Computed values

Compound  Symmetry  Case  Method  Remark  Result  expt.
PdSi3P4  I-42m, tetragonal  Ga-for-Si substitution (site 1 of 2), 1 out of 12  TM  -  energy of substitution -0.06 eV  -
Mg3HfAu4  P4/mmm  (110) surface, 11.4 Å film  GGA-PBEsol  -  electronic DOS in a window of about ±0.2 eV centered on the Fermi energy 0.532 states/eV per atom  -
BiSmO2Br2  P4mm, tetragonal  -  GGA-PBEsol  -  electronic DOS in a window of about ±0.4 eV centered on the Fermi energy 1.175 states/eV per atom; spin polarization near EF 99.04 %; largest atomic spin magnetic moment 5.034 μB  -
CuO2Br  R-3m, rhombohedral  (11-20) facet, 6.3-Å-thick slab  PBEsol+DMFT  -  largest paramagnetic-state d-shell local moment at long times 0.541 μB; largest unscreened (instantaneous) d-shell local moment 0.967 μB; mass enhancement m*/m 2.040  -
Ni2La3Ge2  Immm, orthorhombic  (100) facet, 8.5-Å-thick slab  N12  -  work function Φ 2.74 eV  -
SrBa5S6  C2/m, monoclinic  -  HSE  doubtful  me* 0.43 m_0  -
Ag4YMg6  P-6m2, hexagonal  neutral Ag vacancy (9-fold site), 33-atom supercell  LDA  -  electronic DOS in a window of about ±0.4 eV centered on the Fermi energy 0.446 states/eV per atom  -
AgSe2NbO7  Cmcm  Bi substituting for Se, 1 in 8  DD-RSH-CAM  doubtful  computed largest eigenvalue gap in the neighborhood of the Fermi level 2.084 eV  undoped AgSe2NbO7 (Cmcm): band gap 3.12 eV (powder, 295 K, diffuse reflectance)
Zr4Pd3PtIn8  I4/mmm  -  r2SCAN+SOC  doubtful: it includes the strain energy of another functional's geometry  ΔE_mix vs. P4/mmm ZrPdIn2 and P4/mmm ZrPtIn2 -3.232 meV per atom  -
MgBe2Te3  Cc  (010) surface, 12.6 Å film  mBEEF  -  valence band maximum below the vacuum level 5.76 eV  -
NiRu2GeSi2  P4/mmm, tetragonal  -  GGA-PBEsol  -  ΔEf -0.45 eV per atom  -
arsenopyrite-type RhSb2  -  (001) facet, 12.0-Å-thick slab  r2SCAN+SOC  doubtful: it includes the strain energy of another functional's geometry  surface energy σ 0.93 J/m^2  -
PdPtGe  P3m1  (11-20) surface, 6.1 Å film  LDA  -  electronic DOS in a window of about ±0.2 eV centered on the Fermi energy 0.590 states/eV per atom  -
ordered Sn0.1Ge0.9  I-4m2, tetragonal  Bi-for-Sn substitution, 1 out of 5  r²SCAN  -  energy of substitution 1.12 eV  -
ordered HfAs0.5P0.5  R3m, rhombohedral  Zr-for-Hf substitution (site 2 of 2), 1 out of 26  r²SCAN  -  energy of substitution -0.38 eV  -
ZnHg2Se2Te  P1  -  Stillinger-Weber (force field)  -  average volume per atom 28.1 Å³/atom  -